{"formula": "L12 TaCo3", "sg": "Pm-3m", "xc": "r2SCAN meta-GGA", "remark": "doubtful: a missing or small moment may come from starting with too little spin, or none", "density of states within about 0.4 eV of the Fermi level [states/eV per atom]": 0.809}
{"formula": "MgCo2B2", "sg": "I4/mmm", "case": "lithium-for-magnesium substitution (Li_{Mg}), 1 of 5 replaced", "xc": "DFT-LDA", "remark": "doubtful: it includes the strain energy of another functional's geometry", "substitution energy [eV]": 0.67}
{"formula": "OsAl2B2", "sg": "P4/mbm", "xc": "PET-OMat-S (machine-learned potential)", "volume [Å³/atom]": 10.5}
{"formula": "GeSb2SeTe3", "sg": "Pm", "xc": "DFT-LDA", "calculated gap between filled and empty levels [eV]": 0.183}
{"formula": "Sc3CoAg2 (0 1 0) surface", "sg": "Cmmm", "case": "13.7 Å slab", "xc": "DFT (PBEsol)", "work function [eV]": 3.46}
{"formula": "ordered In0.6Al0.4P (1 0 0) surface", "sg": "C2", "case": "18.1 Å slab", "xc": "r2SCAN meta-GGA", "calculated smallest direct gap [eV]": 0.998, "measured": "In0.6Al0.4P (alloy, P63mc): band gap 2.23 eV (nanostructure, 300 K, photoluminescence)"}
{"formula": "Zr6RuTe2", "sg": "P-62m", "xc": "PET-OMat-S (machine-learned potential)", "formation energy [eV/atom]": -0.57}
{"formula": "Nb5Te4", "sg": "I4/m", "case": "iridium-for-niobium substitution (Ir_{Nb}) (7-fold site), 1 of 15 replaced", "xc": "HSE06 hybrid DFT", "density of states within about 0.4 eV of the Fermi level [states/eV per atom]": 0.430}
{"formula": "ZrTiSn2Se8", "sg": "P3m1", "case": "lead-for-tin substitution (Pb_{Sn}) (site 2 of 2), 1 of 6 replaced", "xc": "rVV10", "substitution energy [eV]": 0.95}
{"formula": "Pb3Se2Te (11-20) surface", "sg": "P-3m1", "case": "8.8 Å slab", "xc": "HSE06 hybrid DFT", "calculated band gap [eV]": 1.62}
{"formula": "La3Ir", "case": "(100)-oriented slab, ~11 Å thick", "xc": "vdW-DF-C09", "work function [eV]": 2.31}
{"formula": "TiCu2Al (10-10) surface", "sg": "P63/mmc", "case": "3.5 Å slab", "xc": "r2SCAN meta-GGA", "surface energy [J/m2]": 2.34}
{"formula": "K3Ba6Bi2SbO3", "sg": "C2/m", "xc": "DFT (PBEsol)", "volume [Å³/atom]": 30.1}
{"formula": "HfNb3CN2 (0 1 0) surface", "sg": "Imm2", "case": "11.1 Å slab", "xc": "DFT (PBEsol)", "density of states within about 0.2 eV of the Fermi level [states/eV per atom]": 0.479}
{"formula": "Zr5P2S4", "sg": "R-3m", "case": "C substituting for P, 1 in 6", "xc": "rVV10", "substitution energy [eV]": 0.94}
{"formula": "Fr2RbBiF6", "sg": "Fm-3m", "xc": "DD-RSH-CAM", "calculated widest gap near the Fermi level [eV]": 8.629, "calculated gap between filled and empty levels [eV]": 8.629}
{"formula": "Pt12AuSb3", "sg": "P4/mmm", "case": "Zn substituting for Pt (site 1 of 5), 1 in 24", "xc": "DFT (PBEsol)", "substitution energy [eV]": -0.92}
{"formula": "Zr3RuZn2", "sg": "P-3m1", "xc": "r2SCAN meta-GGA", "volume [Å³/atom]": 18.0}
{"formula": "VOF2 (vanadyl difluoride)", "sg": "Imm2", "case": "2D form, 1-layer slab", "xc": "r²SCAN+D3(BJ)", "ionization energy [eV]": 7.33}
{"formula": "Pd7B3", "sg": "P63mc", "xc": "HSE06 hybrid DFT", "density of states within about 0.4 eV of the Fermi level [states/eV per atom]": 0.263}
{"formula": "stannite AZTS", "xc": "MACE-MPA-0+D3(BJ) (machine-learned potential)", "shear modulus (Hill average) [GPa]": 14.15, "Young's modulus (Hill average) [GPa]": 39.39, "elastic constant C11 [GPa]": 64.65, "elastic constant C12 [GPa]": 55.67, "elastic constant C13 [GPa]": 56.73, "elastic constant C33 [GPa]": 84.91}
{"formula": "SrPd2GeP", "sg": "I4mm", "case": "neutral P-on-Pd antisite, 25-atom cell", "xc": "HSE06 hybrid DFT", "density of states within about 0.4 eV of the Fermi level [states/eV per atom]": 0.307}
{"formula": "CrRuPt4", "sg": "Amm2", "xc": "PET-OMat-S (machine-learned potential)", "volume [Å³/atom]": 14.8}
{"formula": "AuSnSb2", "sg": "I-42d", "case": "silicon-for-tin substitution (Si_{Sn}), 1 of 8 replaced", "xc": "r²SCAN+SOC", "density of states within about 0.4 eV of the Fermi level [states/eV per atom]": 0.426}
{"formula": "Ti2TaAl3", "sg": "Cmmm", "case": "(010) surface, 5.9 Å film", "xc": "DFT (PBEsol)", "surface energy [J/m2]": 1.81}
{"formula": "Cs2CoS2F", "sg": "P-3m1", "case": "neutral Co interstitial, 24-atom cell", "xc": "r²SCAN+rVV10", "net spin moment of the cell [μB]": 5, "largest spin moment on one atom [μB]": 1.686}
{"formula": "PtIn2", "sg": "Fm-3m", "case": "rhodium-for-indium substitution (Rh_{In}), 1 of 16 replaced", "xc": "DFT (PBEsol)", "remark": "doubtful", "density of states within about 0.4 eV of the Fermi level [states/eV per atom]": 0.358}
{"formula": "LaNiO6I", "sg": "P312", "case": "(11-20) surface, 5.2 Å film", "xc": "SOGGA", "largest spin moment on one atom [μB]": 0.898}
{"formula": "Fe4PdNi7 (0 0 1) surface", "sg": "P-1", "case": "18.4 Å slab", "xc": "DFT (PBEsol)", "work function [eV]": 5.12}
{"formula": "Ni2AgAl3", "sg": "P3m1", "case": "(11-20) surface, 8.3 Å film", "xc": "r2SCAN meta-GGA", "surface energy [J/m2]": 1.43}
{"formula": "Mg2CdSe3", "sg": "Cc", "xc": "DFT (PBEsol)", "formation energy [eV/atom]": -1.00}
{"formula": "Mn2Co3Si", "sg": "Cmmm", "xc": "TASK", "net magnetic moment [μB/atom]": 1.62}